With LAK, we obtain for monoclinic ScInN<sub>2</sub> (No. 12) a computed bandgap energy of 2.08 eV. Calculations on AlN (F-43m) (-3% uniaxial strain along [110]) with HSEsol yield an average volume per atom of 10.1 Å³/atom. Experimentally, unstrained AlN (P63mc) has a volume of 10.43 Å³/atom (diffraction).